According to r2SCAN+rVV10, La2ZnPdO6 (R-3) has an atomic volume of 12 Å3/atom.
According to HSE06, orthorhombic ZrHfTiO (zirconium hafnium titanium oxide) (Immm) has an atomic volume of 16 Å3/atom.
According to PET-OMat-S (machine-learned potential), orthorhombic TiGeO4 (Cmmm) (P = 10 GPa) has an atomic volume of 10 Å3/atom.
According to rev-vdW-DF2, monoclinic AlAgSTe (Cc) has an atomic volume of 26 Å3/atom.
According to LDA, trigonal BaIrRhO6 (barium iridium rhodium oxide) (P312) has an atomic volume of 14 Å3/atom.
At the PET-MAD-S 1.6+D3(BJ) (machine-learned potential) level, monoclinic In2Au2Se3S (Pm) shows an atomic volume of 26 Å3/atom.
At the r2SCAN+D3(BJ) level, ZnSe (P63/mmc) shows an atomic volume of 19 Å3/atom. In experiments on ZnSe (F-43m), the volume is 22.55 Å³/atom (diffraction).
At the PBEsol level, monoclinic Zn4SbPN6 (Cm) shows an atomic volume of 12 Å3/atom.
At the r2SCAN level, monoclinic intermetallic TiAl5 (Cm) shows an atomic volume of 16 Å3/atom.
According to vdW-DF3-opt2, monoclinic ordered Sn0.25Si0.375Ge0.375 (Cm) has an atomic volume of 24 Å3/atom.
According to r2SCAN+D3(BJ), GeS2 (P42/nmc) has an atomic volume of 22 Å3/atom. Experimentally, GeS2 (I-42d) has a volume of 22.88 Å³/atom (diffraction).
At the r2SCAN+D3(BJ) level, monoclinic ZrBaSi2O7 (C2) shows an atomic volume of 13 Å3/atom.
At the r2SCAN level, orthorhombic PbGe3Si6 (Imm2) shows an atomic volume of 23 Å3/atom.
According to HISS, MnFeIr6Al4 (C2/m) has an atomic volume of 13 Å3/atom.
At the r2SCAN level, β-AgMgSb (P4/nmm) shows an atomic volume of 22 Å3/atom. In the lab, AgMgSb (I-4c2) shows a volume of 22.27 Å³/atom (diffraction).
According to PET-MAD-S 1.6 (machine-learned potential), trigonal ordered Ge0.375Si0.625C (P3m1) has an atomic volume of 11 Å3/atom.